With r2SCAN meta-GGA, we obtain for the (010) surface of monoclinic Pb₄Se₄SnTe in Cm (8.7-Å-thick slab) a calculated lowest direct band-gap energy E_dir of 1.188 eV. In experiments on bulk Pb4Se4SnTe (alloy, Fm-3m), the band gap is 0.14 eV (300 K, handbook value).
Calculations on In substituting for Ga in LaRh2GaGe in I4mm (1 in 5) with PET-OMat-S (machine-learned potential) yield a substitutional energy of 0.93 eV.